Calculated properties

r2SCAN run on EuLa2Ga3 (P4/mmm) finished: net magnetic moment = 1.2 μB/atom
HSE12s run on YCo3B2 (P6/mmm), on the lattice of ScCo3B2 (remark: doubtful) finished: net magnetic moment = 0.2 μB/atom
HSE06 run on Fe2RuOsSr2Si4 (#21) (remark: not the ground state) finished: net magnetic moment = 0.5 μB/atom
r2SCAN run on MnZn6CoN2 (I4/mmm) (remark: doubtful: the cell isn't fully relaxed) finished: net magnetic moment = 0.4 μB/atom
r2SCAN run on Ni3FeB2 (#42) (remark: not the ground state) finished: net magnetic moment = 0.5 μB/atom
HSE06 run on Co5Nb (#65), with the lattice vectors of NbIr5 (remark: doubtful: the cell isn't fully relaxed) finished: net magnetic moment = 1.6 μB/atom
PBEsol run on Heusler SnCo2Mn, -1.5% (001) biaxial strain finished: net magnetic moment = 1.3 μB/atom; vs expt.: unstrained SnCo2Mn (Fm-3m): saturation moment per atom = 1.27 μB (saturation magnetisation)
r2SCAN+rVV10 run on Pb2FeNaO6 (#146) finished: net magnetic moment = 0.3 μB/atom
EV93 run on FeLaCa2O6 (#225) (remark: not the ground state) finished: net magnetic moment = 0.3 μB/atom
r2SCAN run on AlMn2B2 MAB phase, +1% (001) biaxial strain finished: net magnetic moment = 0.2 μB/atom
HISS run on MnKSe2 (#119) (remark: doubtful: it relaxed to a cell whose proportions differ from the given one's by over 8%) finished: net magnetic moment = 1.0 μB/atom
PBEsol run on TaFeO4 (#119), -1.2% (001) biaxial strain finished: net magnetic moment = 0.0 μB/atom
r2SCAN+rVV10 run on AlTiO3 (#148) finished: net magnetic moment = 0.2 μB/atom
rVV10 run on VSc3O4Br4 (#42), pressurized to 3 GPa finished: net magnetic moment = 0.2 μB/atom
BEEF-vdW run on V3Ba2O9 (#4), +1% biaxial (001) strain at constant perpendicular cell length finished: net magnetic moment = 0.1 μB/atom
LDA run on CePdBi (P63/mmc), on the lattice of CePdSb finished: net magnetic moment = 0.3 μB/atom
r2SCAN run on ordered Ba0.5Sr0.5FeS3 (#225) finished: net magnetic moment = 0.9 μB/atom
HSE06 run on VHf2Se4Te2 (#156) finished: net magnetic moment = 0.1 μB/atom
HSEsol run on GaNi2Pt (#123) finished: net magnetic moment = 0.3 μB/atom
LDA run on FeLiF6 (#148) finished: net magnetic moment = 0.4 μB/atom
r2SCAN+rVV10 run on PbFe2Ca3O9 (#164), with the lattice vectors of Ba3Fe2PbO9 finished: net magnetic moment = 0.5 μB/atom
PBEsol run on NiCuO2 (#47) finished: net magnetic moment = 0.0 μB/atom
r2SCAN+rVV10 run on Rh3Cr (#194) finished: net magnetic moment = 0.4 μB/atom
HISS run on ZnAuNi2 (#12) finished: net magnetic moment = 0.4 μB/atom
r2SCAN run on Ge2MnSe4 (#166), pressurized to 2 GPa finished: net magnetic moment = 0.5 μB/atom
SCAN run on CrTi4C4 (#87) finished: net magnetic moment = 0.3 μB/atom
vdW-DF-C09 run on Fe2Sr3O5 (#71), pressurized to 6 GPa finished: net magnetic moment = 0.6 μB/atom
HSE06 run on InAl2Co6Zr3 (#71) finished: net magnetic moment = 0.8 μB/atom
r2SCAN run on GdIr (P63/mmc) finished: net magnetic moment = 3.5 μB/atom
PBEsol run on FeIr4 (#166) finished: net magnetic moment = 0.5 μB/atom
LDA run on ordered In0.5Ga0.5VAs2 (#38) finished: net magnetic moment = 0.5 μB/atom
TPSSh run on Mn2CuAs2O8 (#2) finished: net magnetic moment = 0.8 μB/atom